Formula & Symmetry & System & Functional & Remark & Result & experiment \\
\hline
CuInSnO4 & Pmc2_1 & at a pressure of 7.5 GPa & DFT (PBEsol) & - & cell volume per atom 11 Å³ per atom & - \\
Cd3Se2Te & Cmc2_1 & -2.4% [100] uniaxial strain & r2SCAN meta-GGA & - & cell volume per atom 31 Å³ per atom & - \\
HfZrTiS6 & - & sheet & DFT-LDA & - & ionization energy 6.4 eV & - \\
AlB3N4 & Pmm2 & - & vdW-DF-C09 & - & electron effective mass m* 0.81 m_0 & - \\
Ga3AlP4 & Pmm2 & +1.12% shear strain between [100] and [010] & PBE0@PBE & doubtful: the k-points may have missed a band edge, or a crossing of bands & calculated band gap E_g 2.9 eV & - \\
corundum-type Ga2O3 & - & +0.75% [1-100] uniaxial strain & PBEsol+D3 & - & calculated band gap E_g 2.7 eV & unstrained Ga2O3 (α, corundum, R-3c): band gap = 5.1 eV \\
Ge2Si3C3Sn2 & R3m & - & rev-vdW-DF2 & - & cell volume per atom 17 Å³ per atom & - \\
InBi & Pmmn & - & PBE+D4 & - & cell volume per atom 30 Å³ per atom & InBi (P4/nmm): volume = 29.88 Å³/atom (diffraction) \\
ordered HfSSe0.5Te0.5 & - & 2D form & DFT (PBE) & doubtful & DOS within ~0.2 eV of E_F 0.100 states/eV per atom & - \\
ordered W0.5Mo0.5Si2 & P2 & +1.5% (001) biaxial strain & r2SCAN meta-GGA & doubtful: it includes the strain energy of another functional's geometry & E(ε) − E(0) 3.979 meV atom⁻¹ & - \\
ordered W0.5Mo0.5Te2 & P-3m1 & +1.6% biaxial strain parallel to (0001), zero out-of-plane strain & rev-vdW-DF2 & doubtful & E(ε) − E(0) 6.027 meV atom⁻¹ & - \\
AuGaSeTe & P-6m2 & - & PBE+D3(BJ) & - & heat of formation 0.0 eV per atom & - \\
InAlGaN3 & Cm & - & DFT (PBE) & doubtful & directional harmonic mean hole mass ⟨1/m_h*⟩⁻¹ 0.480 m_0 & - \\
CoAg & R-3m & - & DFT (PBEsol) & - & density of states at the Fermi level 1.127 states/eV per atom; average v_F 3.392 10⁵ m/s; spin polarization ratio near the Fermi energy -74.76 %; maximum local spin moment 1.750 μ_B; energy difference ΔE with respect to the Cmmm phase -53.82 meV atom⁻¹ & - \\
SnF2Br2 & Cmmm & -1.2% (010) biaxial strain & rVV10 & - & E(ε) − E(0) 2.953 meV atom⁻¹; average in-plane stress (σ_xx + σ_yy)/2 (tensile > 0) -1.433 GPa & - \\
FeSbTe4 & P2/m & - & DFT-LDA & - & DOS within ~0.2 eV of E_F 0.620 states/eV per atom & - \\
Al2CTe & R3m & +1.5% shear deformation between [1-100] and [0001] & PET-OMat-S (machine-learned potential) & - & lowest ω_opt(Γ) (< 0 if imaginary) 106.6 cm^-1 & - \\
CsSnClIBr & P4/mmm & +2.4% axial strain along [100] at fixed cross-section & DFT (PBE) & - & electron effective mass m* 0.13 m_0 & - \\
TiPtNi2Si4 & Pm & - & DFT (PBEsol) & - & heat of formation -0.5 eV per atom & - \\
Ag2AuSn & F-43m & - & DFT-LDA & - & cell volume per atom 18 Å³ per atom & - \\
B3As2Sb & Imm2 & - & revPBE+D3(BJ) & - & G_VRH 118.0 GPa; aggregate Young's modulus Y (VRH) 270.2 GPa; ν (Hill average) 0.144; empirical Vickers hardness estimate 17.82 GPa; longitudinal acoustic velocity (polycrystalline average) 7.031 km s⁻¹ & - \\
PbGeSTe & Pmm2 & - & DFT (PBEsol) & - & lowest ω_opt(Γ) (< 0 if imaginary) -164.1 cm^-1 & - \\
Ba2SrTi3O9 & Cmmm & +1% biaxial strain parallel to (001), zero out-of-plane strain & DFT (PBEsol) & doubtful & E(ε) − E(0) 3.025 meV atom⁻¹ & - \\
ZnSnO2 & P4mm & at a pressure of 1.5 GPa & vdW-DF-cx & - & cell volume per atom 15 Å³ per atom & - \\